{"formula": "Pb3SnS4", "sg": "#65", "case": "under 4 GPa pressure", "xc": "CHGNet 0.3.0 (machine-learned potential)", "lowest optical phonon frequency at Γ (imaginary shown as negative) [cm⁻¹]": -50.72}
{"formula": "Nb8CN7", "sg": "C2/m", "xc": "PET-OMAD-S (machine-learned potential)", "lowest optical phonon frequency at Γ (imaginary shown as negative) [cm⁻¹]": 181.9}
{"formula": "InGaP2", "sg": "P-4m2", "case": "on the lattice of InGaAs2", "xc": "revPBE+D3(BJ)", "lowest optical phonon frequency at Γ (imaginary shown as negative) [cm⁻¹]": 81.83}
{"formula": "SnSi5C6", "sg": "Cm", "xc": "SevenNet-l3i5 (machine-learned potential)", "lowest optical phonon frequency at Γ (imaginary shown as negative) [cm⁻¹]": 173.4}
{"formula": "hexagonal close-packed Ge", "xc": "PBE+rVV10L", "lowest optical phonon frequency at Γ (imaginary shown as negative) [cm⁻¹]": 19.34}
{"formula": "ordered Sn0.25Ge0.5Si0.25O2", "sg": "#47", "xc": "PBE", "lowest optical phonon frequency at Γ (imaginary shown as negative) [cm⁻¹]": 95.38}
{"formula": "In2BSb3", "sg": "#119", "xc": "PET-OMAD-S (machine-learned potential)", "lowest optical phonon frequency at Γ (imaginary shown as negative) [cm⁻¹]": 36.86}
{"formula": "ScMgRbN2", "sg": "#115", "xc": "LDA", "lowest optical phonon frequency at Γ (imaginary shown as negative) [cm⁻¹]": 51.31, "average high-frequency dielectric constant": 4.790, "n∞ (orientational average)": 2.189, "Δn (ne − no)": -0.332}
{"formula": "C15 HfNi2", "sg": "Fd-3m", "xc": "PBEsol", "lowest optical phonon frequency at Γ (imaginary shown as negative) [cm⁻¹]": 88.51}
{"formula": "Al2PdAg", "sg": "#225", "xc": "PET-OMAD-S (machine-learned potential)", "lowest optical phonon frequency at Γ (imaginary shown as negative) [cm⁻¹]": 91.77}
{"formula": "MoSe2", "case": "sheet", "xc": "SevenNet-l3i5 (machine-learned potential)", "lowest optical phonon frequency at Γ (imaginary shown as negative) [cm⁻¹]": 131.0}
{"formula": "Mn2La2O7", "sg": "#227", "xc": "SevenNet-l3i5 (machine-learned potential)", "lowest optical phonon frequency at Γ (imaginary shown as negative) [cm⁻¹]": 35.13}
{"formula": "ordered Zr0.5Ti0.5O2", "sg": "#7", "xc": "PBE", "lowest optical phonon frequency at Γ (imaginary shown as negative) [cm⁻¹]": 135.5, "average high-frequency dielectric constant": 6.083, "n∞ (orientational average)": 2.466, "measured": "Zr0.5Ti0.5O2 (Pbcn): refractive index = 2.2 (film, at 500 nm)"}
{"formula": "SnAgAs", "sg": "#131", "xc": "PET-OMAD-S (machine-learned potential)", "lowest optical phonon frequency at Γ (imaginary shown as negative) [cm⁻¹]": -50.39}
{"formula": "cooperite (PtS)", "case": "+1.5% (001) biaxial strain, out-of-plane dimension fixed", "xc": "PBEsol", "lowest optical phonon frequency at Γ (imaginary shown as negative) [cm⁻¹]": 105.8}
{"formula": "α-NiS", "sg": "#194", "case": "+2.4% equibiaxial strain in (0001)", "xc": "LDA", "lowest optical phonon frequency at Γ (imaginary shown as negative) [cm⁻¹]": 57.64}
{"formula": "rhombohedral Sb", "case": "+3.6% equibiaxial strain in (0001)", "xc": "PET-OMat-S (machine-learned potential)", "lowest optical phonon frequency at Γ (imaginary shown as negative) [cm⁻¹]": 100.1}
{"formula": "ordered Zr0.5Hf0.5Si0.5Ge0.5", "sg": "#25", "xc": "PET-OMat-S (machine-learned potential)", "lowest optical phonon frequency at Γ (imaginary shown as negative) [cm⁻¹]": -61.97}
{"formula": "ordered Cd0.2Hg0.8S0.2Se0.8", "sg": "#44", "xc": "PET-MAD-S 1.6 (machine-learned potential)", "lowest optical phonon frequency at Γ (imaginary shown as negative) [cm⁻¹]": 18.70}
{"formula": "vacancy-ordered double perovskite Rb2HfCl6", "sg": "Fm-3m", "xc": "PBEsol", "lowest optical phonon frequency at Γ (imaginary shown as negative) [cm⁻¹]": 20.33}
{"formula": "CdZn3Te4", "sg": "P3m1", "case": "+2.4% biaxial strain in the (0001) plane", "xc": "PBEsol", "lowest optical phonon frequency at Γ (imaginary shown as negative) [cm⁻¹]": 25.07}
{"formula": "2H delafossite AlCuO2", "xc": "PBEsol", "lowest optical phonon frequency at Γ (imaginary shown as negative) [cm⁻¹]": 72.45, "average high-frequency dielectric constant": 5.652, "measured": "AlCuO2 (R-3m): electronic permittivity = 5.1 (single crystal, in the basal plane, fit to refractive-index dispersion from interference fringes)"}
{"formula": "magnesite (MgCO3)", "case": "+3% (0001) biaxial strain, out-of-plane dimension fixed", "xc": "PBE", "lowest optical phonon frequency at Γ (imaginary shown as negative) [cm⁻¹]": 180.9, "average high-frequency dielectric constant": 2.726, "n∞ (orientational average)": 1.651, "Δn (ne − no)": -0.205, "measured": "unstrained MgCO3 (magnesite, R-3c): refractive index = 1.65 (at 589 nm, mean of the principal indices), size of the birefringence = 0.208 (single crystal)"}
{"formula": "ordered GaP0.25As0.375Sb0.375", "sg": "#156", "xc": "MACE-MPA-0 (machine-learned potential)", "lowest optical phonon frequency at Γ (imaginary shown as negative) [cm⁻¹]": 24.99}
{"formula": "Sc2YN3", "sg": "#11", "xc": "PBEsol", "lowest optical phonon frequency at Γ (imaginary shown as negative) [cm⁻¹]": 144.9}
{"formula": "PbCaTi2O6", "sg": "I-42m", "xc": "PBE+U", "lowest optical phonon frequency at Γ (imaginary shown as negative) [cm⁻¹]": -69.08}
{"formula": "ordered Ga0.5Al0.5P0.25As0.75", "sg": "#115", "xc": "r2SCAN", "lowest optical phonon frequency at Γ (imaginary shown as negative) [cm⁻¹]": 76.47, "average high-frequency dielectric constant": 9.353, "n∞ (orientational average)": 3.058}
{"formula": "Mg2OsH6", "sg": "Fm-3m", "xc": "SevenNet-0 (machine-learned potential)", "lowest optical phonon frequency at Γ (imaginary shown as negative) [cm⁻¹]": 128.9}
{"formula": "ordered In0.75Ga0.25Se", "sg": "#8", "xc": "PBE+D3(BJ)", "lowest optical phonon frequency at Γ (imaginary shown as negative) [cm⁻¹]": 40.81}
{"formula": "LiBaBi", "sg": "P-62m", "case": "+1% uniaxial strain along [0001]", "xc": "PBE+D3", "lowest optical phonon frequency at Γ (imaginary shown as negative) [cm⁻¹]": 43.44}
{"formula": "MoTaSe4", "case": "2D sheet, uniaxial ΔL/L0 = +3% along the in-plane direction orthogonal to a shortest lattice vector", "xc": "r2SCAN", "lowest optical phonon frequency at Γ (imaginary shown as negative) [cm⁻¹]": 92.42}
{"formula": "AuHfSiP", "sg": "#129", "xc": "PET-OMAD-S (machine-learned potential)", "lowest optical phonon frequency at Γ (imaginary shown as negative) [cm⁻¹]": -79.25}